Simulation summary

When a neutral native N interstitial in ZnHgC4N4Se4 in P1 (28-atom cell) is calculated with DD-RSH-CAM, the calculated widest DOS gap near the Fermi level EF is 3.428 eV, the calculated gap between the highest occupied and lowest unoccupied levels is 3.428 eV, the total spin magnetic moment of the cell is 1 μB and the highest spin moment of any atom is 0.301 μB.
We ran DFT-HSE06 on Cr replacing vanadium in VMg3O4 in Cmmm (1 in 4) and found that its calculated widest DOS gap near the Fermi level EF is 2.877 eV, its calculated gap between the highest occupied and lowest unoccupied levels is 2.877 eV, its total spin magnetic moment of the cell is 1 μB and its highest spin moment of any atom is 3.347 μB.
We ran HISS on Se replacing I in a sheet of TlCaTeI (1 in 9) and found that its calculated widest DOS gap near the Fermi level EF is 2.031 eV, its calculated gap between the highest occupied and lowest unoccupied levels is 1.073 eV, its total spin magnetic moment of the cell is 1 μB and its highest spin moment of any atom is 0.626 μB.
We ran DFT-HSE06 on AlAgSSe in I2_12_12_1 and found that its calculated widest DOS gap near the Fermi level EF is 2.670 eV and its calculated gap between the highest occupied and lowest unoccupied levels is 2.670 eV.
We ran GW (G0W0 from r²SCAN) on neutral antisite Te on the Cd sublattice (site 4 of 4) in Zn4Cd4S7Te in Pm (32-atom cell) and found that its calculated widest DOS gap near the Fermi level EF is 1.594 eV and its calculated gap between the highest occupied and lowest unoccupied levels is 1.594 eV.
We ran B3LYP on a neutral Cu interstitial defect in Sc2Ba2O5 in Ima2 (36-atom cell) and found that its calculated widest DOS gap near the Fermi level EF is 1.976 eV, its calculated gap between the highest occupied and lowest unoccupied levels is 1.650 eV, its total spin magnetic moment of the cell is 1 μB and its highest spin moment of any atom is 0.188 μB.
When Cr replacing Hg in stannite-type SnHgCu2Te4 (1 in 4) is calculated with HISS, the calculated widest DOS gap near the Fermi level EF is 0.339 eV, the calculated gap between the highest occupied and lowest unoccupied levels is 0.000 eV, the total spin magnetic moment of the cell is 4 μB and the highest spin moment of any atom is 4.108 μB.
When a neutral Pd vacancy in Rb2PdF3Br in Amm2 (28-atom cell) is calculated with DFT-HSE06, the calculated widest DOS gap near the Fermi level EF is 1.617 eV, the calculated gap between the highest occupied and lowest unoccupied levels is 1.236 eV, the total spin magnetic moment of the cell is 2 μB and the highest spin moment of any atom is 0.515 μB.
We ran DFT-HSE06 on Bi substituting for Ti in K2HTiF7 in P21/m (1 in 4) and found that its calculated widest DOS gap near the Fermi level EF is 2.980 eV, its calculated gap between the highest occupied and lowest unoccupied levels is 1.692 eV, its total spin magnetic moment of the cell is 1 μB and its highest spin moment of any atom is 0.187 μB.
We ran DD-RSH-CAM on Eu replacing K in tetragonal potassium niobate (1 in 6) (remark: doubtful) and found that its calculated widest DOS gap near the Fermi level EF is 2.373 eV, its total spin magnetic moment of the cell is 6.75 μB and its highest spin moment of any atom is 6.961 μB.
We ran DFT-r2SCAN on HgCdSeTe in P2 and found that its calculated widest DOS gap near the Fermi level EF is 0.463 eV and its calculated gap between the highest occupied and lowest unoccupied levels is 0.463 eV.
When HgCN2 in P21/c is calculated with DFT-HSE06, the calculated widest DOS gap near the Fermi level EF is 2.956 eV and the calculated gap between the highest occupied and lowest unoccupied levels is 2.956 eV.
We ran sX-LDA on Ge substituting for C (site 3 of 8) in 24R-SiC in R3m (3.12% Ge) and found that its calculated widest DOS gap near the Fermi level EF is 0.467 eV and its calculated gap between the highest occupied and lowest unoccupied levels is 0.467 eV. As measured, undoped SiC (24-layer polytype, R3m) has a band gap of 2.73 eV (optical).
When cadmium tin phosphide chalcopyrite is calculated with r²SCAN50, the calculated widest DOS gap near the Fermi level EF is 3.509 eV and the calculated gap between the highest occupied and lowest unoccupied levels is 3.509 eV. Experimentally, it has a band gap of 1.17 eV.
We ran PBEsol+D3 on a neutral Ga-on-P antisite (site 2 of 7) in InGa2Al4P7 in Imm2 (28-atom cell) (remark: doubtful: the moment doesn't fit the electron count, so bands are partly filled on this k-mesh) and found that its calculated widest DOS gap near the Fermi level EF is 0.332 eV and its calculated gap between the highest occupied and lowest unoccupied levels is 0.000 eV.
When S replacing O (4-fold site) in barium carbonate in Imm2 (1 in 18) is calculated with SG4, the calculated widest DOS gap near the Fermi level EF is 4.130 eV and the calculated gap between the highest occupied and lowest unoccupied levels is 4.130 eV.
We ran DFT-HSE06 on Sb substituting for Hf in a sheet of HfTaS2Se2 (1 in 6) and found that its calculated widest DOS gap near the Fermi level EF is 0.415 eV.
When AuK5P2 in P6_3/mmc is calculated with DFT-HSE06, the calculated widest DOS gap near the Fermi level EF is 1.115 eV and the calculated gap between the highest occupied and lowest unoccupied levels is 1.115 eV.
We ran MS0 on Al replacing Ga in GaSBr in Pmn2_1 (1 in 8) and found that its calculated widest DOS gap near the Fermi level EF is 2.865 eV and its calculated gap between the highest occupied and lowest unoccupied levels is 2.865 eV.
When Au substituting for Cu in stannite Cu2CdSnS4 in I-42m (1 in 8) is calculated with sX-LDA, the calculated widest DOS gap near the Fermi level EF is 1.283 eV and the calculated gap between the highest occupied and lowest unoccupied levels is 1.283 eV. Experiment gives undoped Cu2CdSnS4 (stannite, I-42m) a band gap of 1.29 eV (direct).
We ran WC on orthorhombic copper cadmium germanium sulfide and found that its calculated widest DOS gap near the Fermi level EF is 0.633 eV and its calculated gap between the highest occupied and lowest unoccupied levels is 0.633 eV. Experimentally, Cu2CdGeS4 (Pmn21) has a band gap of 2.0 eV (wurtz-stannite, 300 K, average or recommended value).
We ran DFT-HSE06 on a neutral Li vacancy (site 2 of 3) in Li5CuO4 in C2/m (40-atom cell) and found that its calculated widest DOS gap near the Fermi level EF is 1.911 eV, its total spin magnetic moment of the cell is 1 μB and its highest spin moment of any atom is 0.253 μB.
When C replacing Sn in Si5Ge4Sn in Cm (1 in 5) is calculated with RS-DDH, the calculated widest DOS gap near the Fermi level EF is 0.688 eV and the calculated gap between the highest occupied and lowest unoccupied levels is 0.688 eV.
When Sb substituting for S (next to 1 Hf and 2 Zr) in HfZr3S4Se4 in P3 (1 in 12) is calculated with rMS-RPBEl (remark: doubtful: the moment doesn't fit the electron count, so bands are partly filled on this k-mesh), the calculated widest DOS gap near the Fermi level EF is 0.301 eV and the calculated gap between the highest occupied and lowest unoccupied levels is 0.000 eV.
When a neutral O vacancy (site 1 of 4) in ferrous pyrophosphate in P2_1/c (44-atom cell) is calculated with DFT-HSE06 (remark: doubtful), the calculated widest DOS gap near the Fermi level EF is 3.799 eV.
When HgIn7P4As4 in P1 (far pair) is calculated with DFT-HSE06, the calculated widest DOS gap near the Fermi level EF is 0.557 eV and the calculated gap between the highest occupied and lowest unoccupied levels is 0.000 eV.
When Pb replacing In (6-fold site) in Ga2In2S3Te in Pm (1 in 8) is calculated with AM05, the calculated widest DOS gap near the Fermi level EF is 0.342 eV and the calculated gap between the highest occupied and lowest unoccupied levels is 0.000 eV.
We ran DFT-HSE06 on Cl replacing Sb in wurtzite indium antimonide in P6_3mc (1 in 24) (remark: doubtful) and found that its calculated widest DOS gap near the Fermi level EF is 0.334 eV. In the lab, undoped InSb (cubic, F-43m) shows a band gap of 0.18 eV (300 K).
When In replacing Zn in WZn2O4 in C2/c (1 in 8) is calculated with DFT-HSE06, the calculated widest DOS gap near the Fermi level EF is 1.772 eV and the calculated gap between the highest occupied and lowest unoccupied levels is 0.000 eV.
When AcLiSbH in P3m1 is calculated with BLYP, the calculated widest DOS gap near the Fermi level EF is 1.483 eV and the calculated gap between the highest occupied and lowest unoccupied levels is 1.483 eV.
When Sn replacing Zr in reidite (zirconium silicate) (1 in 8) is calculated with DSH, the calculated widest DOS gap near the Fermi level EF is 6.341 eV and the calculated gap between the highest occupied and lowest unoccupied levels is 6.341 eV. In the lab, undoped ZrSiO4 (I41/amd) shows a band gap of 7.1 eV (estimate from synchrotron-excited luminescence spectra).
We ran r²SCAN+D3(BJ) on NiAs-type magnesium telluride and found that its calculated widest DOS gap near the Fermi level EF is 1.403 eV and its calculated gap between the highest occupied and lowest unoccupied levels is 1.403 eV. As measured, MgTe (phase not stated) has a band gap of 3.49 eV.